crystal	symmetry	system	functional	volume [Å³/atom]	experiment
Cs2NaTlF6	Fm-3m	-	B3LYP	19.2	-
Zr3SeTe5	P3m1	(0001) in-plane biaxial strain of +0.8%	r2SCAN+D3(BJ)	30.3	-
LaCu5F8	I-4m2	-	r2SCANh+SOC	14.3	-
NbIr3	Pm-3m	at 2 gigapascals	TM	14.6	NbIr3 (Pm-3m) at ambient pressure: volume 14.72 Å³/atom (diffraction)
Co5IrNi3	P31m	-	r2SCAN+rVV10	11.1	-
Ca2AuAg	Fm-3m	-	GGA-PBEsol	23.3	-
NbSe2Cl2	C2/m	-	r2SCAN+D3(BJ)	23.4	NbSe2Cl2 (P-1): volume 23.68 Å³/atom (diffraction)
Zr2RuZn	P4/mmm	-	optB86b-vdW	17.7	-
chalcopyrite BeSiN2	I-42d	-	r²SCAN	8.3	BeSiN2 (Pna21): volume 8.36 Å³/atom (diffraction)
Sr8RuIr3	Pm-3m	+1% uniaxial strain along [111]	TM	31.2	-
La3ZnN	P4/mmm	-	HSE	24.8	-
Ta2AlSn3	Fmm2	-	PET-OMat-S (machine-learned potential)	22.7	-
ditantalum silicide	I4/mcm	+1.2% uniaxial deformation along [100]	r²SCAN	16.1	-
NbZn2	I4/mmm	-	r2SCAN+rVV10	15.0	NbZn2 (P63/mmc): volume 15.02 Å³/atom (diffraction)
ordered GeS0.2Se0.6Te0.2	R3m	(0001) in-plane biaxial strain of +0.5%	PET-OMAD-S (machine-learned potential)	22.3	-
ZrCu4Ga	F-43m	-	HSE	14.0	-
HfO2	P42/nmc	-1.2% biaxial strain in the (100) plane	r²SCAN	10.9	unstrained HfO2 (P21/c): volume 11.53 Å³/atom (diffraction)
ordered W0.5Mo0.5Se2	Cm	at 2 gigapascals	optPBE-vdW	20.6	-
ordered ZnS0.25Se0.5Te0.25	I-42m	-	HSE	23.6	-
VAuGa2	P4/mmm	-	r2SCAN-L	15.5	-
Sr2ScSbO6	R-3	-	HSE	13.0	-
ordered Hf0.5Ti0.5Se2	P2/m	at 2 gigapascals	r2SCAN+D3(BJ)	22.3	-
ordered Sn0.125Si0.875	I-42m	at 4 gigapascals	GGA-PBEsol	20.6	-
K3ZnF6	P-1	(001) in-plane biaxial strain of +1.5%	PET-MAD-S 1.6 (machine-learned potential)	16.2	-